Q: What does r2SCAN give for NiCu4 [I4/mmm]?
A: The volume is 11.2 Å³/atom.

Q: What does r2SCAN give for the Mo-Cr compound Mo<sub>4</sub>Cr<sub>3</sub> [#139]?
A: The volume is 13.9 Å³/atom.

Q: What does r2SCAN give for the La-Pd-Zn-Sn compound La<sub>2</sub>Pd<sub>2</sub>ZnSn [#26]?
A: The volume is 23.1 Å³/atom.

Task: estimate the HSE06 result for the sodium thallium bromide Na<sub>3</sub>Tl<sub>2</sub>Br<sub>5</sub> [#12].
Answer: volume 32.1 Å³/atom

Q: What does HSE06+D3 give for SrBiSe2F [P4/nmm]?
A: The volume is 24.9 Å³/atom.

Task: estimate the r2SCAN result for the Rh-Al-In compound RhAlIn<sub>2</sub> [#62].
Answer: volume 19.5 Å³/atom

Task: estimate the r2SCAN+SOC result for the tungsten molybdenum carbide WMoC [#164].
Answer: volume 12.5 Å³/atom

Q: What does SevenNet-l3i5 (machine-learned potential) give for Ti<sub>2</sub>Ni<sub>2</sub>GeSi [#26]?
A: The volume is 13.6 Å³/atom.

Q: What does PBEsol give for BaMgAl2Si [Imm2]?
A: The volume is 23.0 Å³/atom.

Q: What does r2SCAN give for In<sub>5</sub>GaP<sub>2</sub>Sb<sub>4</sub> [#8]?
A: The volume is 30.8 Å³/atom.

Q: What does MEAM (force field) give for the Ni-Al compound Ni<sub>7</sub>Al<sub>3</sub> [#12]?
A: The volume is 11.5 Å³/atom.

Task: estimate the PET-MAD-S 1.6 (machine-learned potential) result for the Y-Rh-Pd-In compound Y<sub>3</sub>Rh<sub>2</sub>PdIn<sub>3</sub> [#189].
Answer: volume 21.2 Å³/atom

Q: What does PBEsol give for La2CoAuC [P4/mmm]?
A: The volume is 20.2 Å³/atom.

Q: What does HSE06 give for Be<sub>2</sub>Ge<sub>2</sub>PSb<sub>3</sub> [#5]?
A: The volume is 23.0 Å³/atom.

Task: estimate the r2SCAN result for HfZr<sub>2</sub>Rh<sub>2</sub>NiAl<sub>3</sub> [#38].
Answer: volume 16.6 Å³/atom

Q: What does r2SCAN give for the hafnium aluminum indium phosphide Hf<sub>6</sub>AlInP<sub>2</sub> [#38]?
A: The volume is 20.2 Å³/atom.

Task: estimate the r2SCAN+D3(BJ) result for NbMo4SSe9 [Cm].
Answer: volume 20.3 Å³/atom

Task: estimate the r2SCAN result for the lanthanum copper phosphide LaCu<sub>2</sub>P<sub>2</sub> [#69].
Answer: volume 17.1 Å³/atom

Task: estimate the HSE06+D3(BJ) result for Zr<sub>2</sub>TaSe<sub>4</sub>STe [#8].
Answer: volume 22.9 Å³/atom

Task: estimate the HSE06 result for Cs2KIrH6 [Fm-3m].
Answer: volume 17.4 Å³/atom

Task: estimate the r2SCAN result for Bi<sub>3</sub>Se<sub>3</sub>O [#176].
Answer: volume 28.6 Å³/atom

Q: What does r2SCAN+D3(BJ)-ATM give for TaTi2Sn2Se10 [C2/m]?
A: The volume is 24.3 Å³/atom.

Q: What does r2SCAN give for YPtGa2Al4 [P4/mmm]?
A: The volume is 18.1 Å³/atom.

As measured, LaNiO3 (R-3c) has a volume of 11.25 Å³/atom (diffraction).
Q: What does PET-OMat-S (machine-learned potential) give for rhombohedral perovskite LaNiO<sub>3</sub>?
A: The volume is 11.7 Å³/atom.

Task: estimate the HSE06 result for the indium gallium phosphide In<sub>2</sub>Ga<sub>3</sub>P<sub>5</sub> [#119].
Answer: volume 22.4 Å³/atom

Task: estimate the PBEsol result for the yttrium hafnium nitride Y<sub>2</sub>HfN<sub>3</sub> [#164].
Answer: volume 13.1 Å³/atom

Task: estimate the SevenNet-l3i5 (machine-learned potential) result for Cs2CaClI3 [Immm].
Answer: volume 47.9 Å³/atom

Q: What does r2SCAN give for the Sc-Rh-Pt-In compound ScRhPtIn [#119]?
A: The volume is 16.8 Å³/atom.

Task: estimate the PBEsol result for the Ba-Ca-Al compound BaCa<sub>2</sub>Al [#11].
Answer: volume 38.0 Å³/atom

When SrCaGe (Pnma) is measured, the volume is 30.77 Å³/atom (diffraction).
Task: estimate the r2SCAN result for the strontium calcium germanide SrCaGe [#129].
Answer: volume 31.6 Å³/atom

Q: What does r2SCAN+rVV10 give for the calcium manganese iodide Ca<sub>2</sub>MnI<sub>6</sub> [#162]?
A: The volume is 38.1 Å³/atom.

In the lab, CaH2 (Pnma) shows a volume of 12.25 Å³/atom (150 K, diffraction).
Task: estimate the HSE06 result for the calcium hydride CaH<sub>2</sub> [#225].
Answer: volume 13.3 Å³/atom